DFT results

formula & space group & system & theory & remark & calculated energy band gap [eV] & experiment \\
\hline
PbAs$_2$O$_6$ & P$\bar{3}$1m, no. 162 & - & rSCAN & - & 3.05 & - \\
Zr3Hf2S7Se3 & P3m1 & - & HSE06+D3(BJ) & - & 0.80 & - \\
K$_2$Cu$_3$Br$_5$ & C2/m, no. 12 & - & hybrid DFT (HSE06) & - & 3.07 & - \\
As4SO7 & P-1 & at 3 GPa & HSE06+D3(BJ) & - & 3.80 & - \\
Sr$_2$CaB$_2$Se$_6$ & C2/m, no. 12 & - & N12 & - & 1.36 & - \\
Zr$_6$InBi & Pm$\bar{3}$, no. 200 & - & HSE12s & - & 0.00 & - \\
NbIrCo$_2$ & Amm2, no. 38 & under uniaxial strain of +2% in the [010] direction, other dimensions fixed & DFT (r2SCAN) & - & 0.00 & - \\
Ba2BiSbO6 & R-3 & -1% biaxial strain in the (0001) plane & GW (G0W0@HSE06) & - & 3.37 & - \\
CH$_7$N$_7$O$_4$ & Pc, no. 7 & (001) in-plane biaxial strain of -1% & vdW-DF2 & - & 2.14 & - \\
C4H6AuF6N2P & Pa-3 & +2% uniaxial strain along [110] & HSE06+D3(BJ) & doubtful: the cells may differ in a second way, such as a distortion that only some of them made, so their differences needn't come from the stated change & 5.91 & - \\
Ag$_2$CuInS$_4$ & I$\bar{4}$2m, no. 121 & - & hybrid DFT (HSE06) & - & 0.00 & - \\
LiHgPS$_4$ & I$\bar{4}$, no. 82 & - & hybrid DFT (HSE06) & - & 3.40 & - \\
Ge$_4$SSe$_3$ & P4/mmm, no. 123 & - & HSEsol & - & 0.00 & GeS0.25Se0.75 (alloy, Pnma): band gap 1.27 eV (nanostructure, diffuse reflectance) \\
Fe$_4$Co$_2$PtNi$_3$ & Amm2, no. 38 & - & PBEsol+DMFT & - & 0.00 & - \\
Ni$_7$Pt & P4/mmm, no. 123 & - & DFT (PBEsol) & - & 0.00 & - \\
Ni5Si & Cmmm & -0.8% biaxial strain in the (001) plane & DFT (PBEsol) & - & 0.00 & - \\
PS & P$\bar{3}$m1, no. 164 & - & GW (G0W0@r2SCAN) & doubtful & 0.66 & - \\
Cu$_2$CdSe$_4$ & I4$_1$/a, no. 88 & - & HSEsol & - & 0.00 & - \\
Sr$_2$FeTaO$_6$ & P4/mmm, no. 123 & (001) in-plane biaxial strain of +3% & DFT (r2SCAN) & - & 0.00 & Sr2FeTaO6 (alloy, Pnma): band gap 2.08 eV (nanostructure, diffuse reflectance) \\
CZGS & Aem2, orthorhombic & - & revM06 & - & 3.29 & Cu2ZnGeS4 (orthorhombic, Pmn21): band gap 2.04 eV \\
Pt3Ni5 & I-4m2 & on the lattice of Pt3Pd5 & DFT (PBEsol) & - & 0.00 & - \\
LaPtPb2Si & I4mm & +2.4% uniaxial strain along [110], other dimensions held & hybrid DFT (HSE06) & - & 0.00 & - \\
MgHg$_4$S$_5$ & P6$_3$mc, no. 186 & - & SOGGA11-X & - & 2.71 & - \\
ScHfGa4 & F-43m & - & hybrid DFT (HSE06) & - & 0.00 & - \\
Ta$_8$SeS$_3$ & I4mm, no. 107 & under 12 GPa & DFT (LDA) & - & 0.00 & - \\
wolframite-type GaTaO$_4$ & - & (010) in-plane biaxial strain of -1% & LAK & - & 4.40 & unstrained GaTaO4 (P2/c): band gap 4.61 eV (powder, diffuse reflectance) \\
TiNb$_3$CN$_3$ & P3m1, no. 156 & biaxially strained by +1.6% in the (0001) plane, cell otherwise fixed & hybrid DFT (HSE06) & - & 0.00 & - \\
Pt4NiCu3 & P4/mmm & +1.5% uniaxial strain along [100] & hybrid DFT (HSE06) & - & 0.00 & - \\
Sc$_2$Ni$_9$Ga & P4/mmm, no. 123 & (001) in-plane biaxial strain of +1.2% & hybrid DFT (HSE06) & doubtful: the cell isn't fully relaxed & 0.00 & - \\
Mg$_2$HgZn$_2$Te$_5$ & R3m, no. 160 & - & DFT (LDA) & - & 0.59 & - \\
Ge$_4$SF$_6$ & R3, no. 146 & - & vdW-DF-C09 & - & 2.87 & - \\
TiTe$_3$ & P2$_1$/m, no. 11 & under uniaxial strain of +3% in the [100] direction, other dimensions fixed & rev-vdW-DF2 & - & 0.00 & - \\